Computed values

Calculations on Sn2Ag3Ni3 (space group Pmm2) with DFT (PBE) yield a density of states within about 0.2 eV of the Fermi level of 0.601 states/eV per atom.
With DFT (PBEsol), we obtain for BaSn3O4 (space group Cm) (at 2 GPa) a hole mass (harmonic mean over directions) of 1.075 m_e.
Calculations on Li2TaNbO6 (space group R3) (+2% biaxial strain in the (0001) plane) with SevenNet-0 (machine-learned potential) yield an energy relative to the unstrained cell of 4.947 meV/atom and a mean in-plane stress, positive in tension of 3.481 GPa.
With rigid-ion Morse (force field), we obtain for Al3ScZn2O8 (space group R-3m) (under biaxial strain of +1.6% in the (0001) plane) an energy relative to the unstrained cell of 6.049 meV/atom and a mean in-plane stress, positive in tension of 5.930 GPa.
Calculations on ZrGeCl6 (space group P-31m) with optB88-vdW yield a mean electron mass of 2.15 electron masses.
Calculations on SnSSe (space group P-3m1) with DFT (LDA) yield a hole mass (harmonic mean over directions) of 0.714 m_e.
Calculations on Nb2TiN3 (space group P-3m1) (lattice parameters set to ZrNb2N3 values) with optB88-vdW yield a density of states within about 0.2 eV of the Fermi level of 0.530 states/eV per atom.
Calculations on WTiRu2O8 (space group P2/m) with PET-MAD-S 1.6 (machine-learned potential) yield a bulk modulus of 222 GPa.
Calculations on NiIrSi (space group F-43m) with DFT (LDA) yield an energy of formation of 0.0 eV per atom.
Calculations on a two-dimensional (2D) nanosheet of Pt2SnSSe5 (uniaxial strain of +0.5% in the sheet plane, transverse to the shortest primitive vector) with DFT (PBE) yield an energy relative to the unstrained cell of 0.173 meV/atom and a uniaxial stress, positive in tension of 0.326 N/m.
With GFN1-xTB (tight binding), we obtain for AgCl (space group P63/mmc) a volume of 26 Å³ per atom. As measured, AgCl (Fm-3m) has a volume of 21.33 Å³/atom (diffraction).
With DFT (PBE), we obtain for Sc2YN3 (space group P-3m1) (remark: without LO-TO splitting) a top optical phonon of 605 cm⁻¹.
With MACE-MPA-0 (machine-learned potential), we obtain for Pt5Er (space group P6/mmm) a volume of 18 Å³ per atom.
Calculations on HfTaCSn (space group Pmm2) (lattice parameters set to GeTaCSn values) with optB88-vdW yield a density of states within about 0.2 eV of the Fermi level of 0.971 states/eV per atom and a mean Fermi velocity of 2.565 10⁵ m/s.
With r2SCAN+rVV10, we obtain for AlRuLa2O6 (space group P4/mmm) (under an applied pressure of 4.5 GPa) a net moment of 0.1 μB per atom.
With DFT (LDA), we obtain for SbAlSeTe2 (space group R3m) an energy of formation of -0.3 eV per atom.
Calculations on GaTa2C MAX phase (space group P63/mmc) (under uniaxial strain of +1% in the [0001] direction) with DFT (PBE) yield a mean transverse strain of -0.339 %.
With DFT (PBEsol), we obtain for a two-dimensional (2D) nanosheet of ordered W0.5Mo0.5S2 (+1% uniaxial strain along the shortest lattice vector) an electron affinity of 4.1 eV.
With DFT (PBEsol), we obtain for NiPtFeMn (space group Pmmm) (under biaxial strain of +1% in the (100) plane) (remark: not the ground state) a net moment of 1.4 μB per atom.
Calculations on MgCsBr3 (space group P63/mmc) with DFT (PBEsol) (remark: without LO-TO splitting) yield a top optical phonon of 328 cm⁻¹.
Calculations on ordered Sn0.5Ge0.5 (space group R3m) (under biaxial strain of -0.8% in the (0001) plane) with MACE-MPA-0 (machine-learned potential) yield a volume of 29 Å³ per atom.
With optB88-vdW, we obtain for a two-dimensional (2D) nanosheet of TaCrSe4 a theoretical band gap of 0.0 eV.
Calculations on SnBr4 (space group P-43m) with DFT (LDA) yield a shear modulus (Hill average) of 5.55 GPa, a Young's modulus (Hill average) of 14.19 GPa, an elastic constant C11 of 15.85 GPa, an elastic constant C12 of 8.06 GPa and an elastic constant C44 of 7.03 GPa.
Calculations on V2Mg4O9 (space group P-3c1) with PET-MAD-S 1.6 (machine-learned potential) yield a shear modulus (Hill average) of 77.06 GPa, a Young's modulus (Hill average) of 199.3 GPa, an elastic constant C11 of 296.3 GPa, an elastic constant C12 of 120.1 GPa, an elastic constant C13 of 79.20 GPa and an elastic constant C33 of 297.6 GPa.
Calculations on NbLaBa2O6 (space group Fm-3m) with BLYP yield a theoretical smallest direct gap of 2.932 eV.
Calculations on hcp Rh (space group P63/mmc) with DFT (LDA) yield a density of states within about 0.2 eV of the Fermi level of 1.546 states/eV per atom and a mean Fermi velocity of 4.291 10⁵ m/s.
With DFT (PBEsol), we obtain for Al2NaKTe4 (space group I422) (under uniaxial strain of -1.5% in the [001] direction) a lowest optical phonon at the zone centre (negative if imaginary) of 47.60 cm⁻¹.
Calculations on Sn2SrBaS6 (space group Imm2) with DFT (r2SCAN) (remark: doubtful: the gap is so narrow that the bands may be inverted) yield a mean electron mass of 0.58 electron masses.
Calculations on BP (space group P-6m2) with DFT (LDA) yield a volume of 15 Å³ per atom. As measured, BP (F-43m) has a volume of 11.68 Å³/atom (diffraction).
Calculations on PbSi2Ge3 (space group I-4m2) (chemically ordered, Imm2) with DFT (PBE) yield a density of states within about 0.4 eV of the Fermi level of 0.134 states/eV per atom and an energy relative to the I-4m2 order of 0.000 meV/atom.
With DFT (PBEsol), we obtain for ordered In0.375Al0.625Sb (space group Cm) (under biaxial strain of +2% in the (010) plane) a volume of 32 Å³ per atom.
With PET-MAD-S 1.6 (machine-learned potential), we obtain for Mg4Se3Te (space group P3m1) (-0.8% uniaxial strain along [1-100]) an energy relative to the unstrained cell of 0.272 meV/atom and a uniaxial stress, positive in tension of -0.373 GPa.